When the bismuth gold copper sulfide Bi2AuCuS4 (Pm) ((001) biaxial strain, ε = +1.5%) is calculated with PBEsol (remark: doubtful: the gap is so narrow that the bands may be crossed or inverted), the theoretical bandgap is 0.05 eV. We ran PBEsol on ScB2N3 (P3m1) and found that its lowest ω_opt(Γ) (< 0 if imaginary) is -127.8 1/cm. We ran SevenNet-0+D3(BJ) (machine-learned potential) on ordered Ga1.5Al0.5O3 (Cm) and found that its volume is 10.4 Å³/atom. When Au is calculated with PBEsol, the near-Fermi-level density of states (DOS, window half-width ≈ 0.2 eV) is 0.283 states/eV per atom and the Fermi-surface average of vF is 13.39 10⁵ m/s. We ran PBEsol on ordered Hf0.5Ti0.5TaO4 (C222) and found that its ρ is 7.684 g/cc, its mean nearest-neighbour distance is 2.007 angstrom, its a-axis lattice constant is 5.581 angstrom, its lattice constant b is 9.918 angstrom, its c is 5.594 angstrom and its average nearest-neighbor distance at the 6-coordinate Ta site is 2.006 angstrom. When Pd2V4O9F2 (C2/m) is calculated with PBE+U, the largest local spin magnetic moment μ_spin is 1.400 μB. We ran PBEsol on In2SiGeO7 (Cm) (+0.8% uniaxial strain along [001]) and found that its a-axis lattice constant is 6.585 angstrom, its lattice constant b is 8.742 angstrom, its c is 4.887 angstrom, its ρ is 5.339 g/cc, its mean nearest-neighbour distance is 1.765 angstrom and its minimum first-shell coordination distance d_min of O is 1.613 angstrom. When ferroelectric LiNbO3 ((11-20) biaxial strain, ε = -1.2%) is calculated with PBE, the strain energy Es is 2.411 meV/atom and the average in-plane normal stress (+ tensile, − compressive) is -2.828 GPa. We ran PBE+D3(BJ) on the indium telluride InTe (Fm-3m) (-1% [001] uniaxial strain) and found that its near-Fermi-level density of states (DOS, window half-width ≈ 0.2 eV) is 0.467 states/eV per atom, its Fermi-surface average of vF is 9.856 10⁵ m/s, its strain energy Es is 0.882 meV/atom and its uniaxial stress (+ tensile, − compressive) is -0.934 GPa. When In2O3 (Ia-3) is measured, the band gap is 2.9 eV (bixbyite, direct). We ran r2SCAN+D4 on bixbyite In2O3 and found that its theoretical minimum direct band gap is 1.696 eV. We ran PBE on MgCdS2 (R-3m) (-1.6% uniaxial strain along [11-20]) and found that its volume is 19.2 Å³/atom. We ran HSE06@PBE on rock-salt MgS (Fm-3m) and found that its theoretical bandgap is 3.86 eV. We ran PBE on TaVCSi (R3m) ((0001) biaxial strain, ε = +1.5%) and found that its a-axis lattice constant is 3.086 angstrom, its c is 19.16 angstrom, its ρ is 8.573 g/cc, its mean nearest-neighbour distance is 2.237 angstrom, its minimum first-shell coordination distance d_min of Si is 2.670 angstrom and its maximum first-shell bond length around silicon is 3.086 angstrom. When Li2PbPAs (P4mm) is calculated with PET-OMAD-S (machine-learned potential), the formation enthalpy is -0.09 eV atom⁻¹. We ran PBEsol on PbCdTe2 (P-4m2) and found that its lowest ω_opt(Γ) (< 0 if imaginary) is 21.27 1/cm. We ran LAK on the strontium iron platinum oxide Sr2FePtO6 (P4/mmm) and found that its near-Fermi-level density of states (DOS, window half-width ≈ 0.2 eV) is 0.366 states/eV per atom, its near-EF spin polarization is -42.46 % and its largest local spin magnetic moment μ_spin is 3.685 μB. When VPO5 (C2/c) is calculated with PBEsol, the theoretical minimum direct band gap is 1.294 eV. In the lab, Ga2O3 (C2/m) shows a volume of 10.44 Å³/atom (273 K, diffraction). When β-Ga2O3 is calculated with MACE-MPA-0 (machine-learned potential), the volume is 10.9 Å³/atom. We ran PBE+U on Cr2RhP2O10 (P21/c) and found that its magnetization M is 0.33 Bohr magnetons per atom. We ran HSE06@PBE on a two-dimensional (2D) nanosheet of GeBi2Te4 and found that its theoretical bandgap is 0.85 eV. We ran LDA on MgGeN2 (R3m) ((0001) biaxial strain, ε = -1%) and found that its strain energy Es is 2.570 meV/atom and its average in-plane normal stress (+ tensile, − compressive) is -3.590 GPa. When the barium hafnium titanium oxide Ba3HfTi2O9 (P4mm) (-3% uniaxial deformation along [001], cell otherwise fixed) is calculated with r2SCAN+rVV10, the average electron effective mass is 0.69 mₑ. When MgCdScGa3O8 (R3m) is calculated with PBEsol, the ρ is 5.429 g/cc, the mean nearest-neighbour distance is 2.014 angstrom, the a-axis lattice constant is 6.044 angstrom, the c is 15.05 angstrom and the average nearest-neighbor distance at the 6-coordinate Sc site is 2.094 angstrom. When the zinc hafnium tantalum oxide ZnHfTa2O8 (P2) is calculated with TPSS (remark: doubtful: it includes the strain energy of another functional's geometry), the formation enthalpy is -2.80 eV atom⁻¹.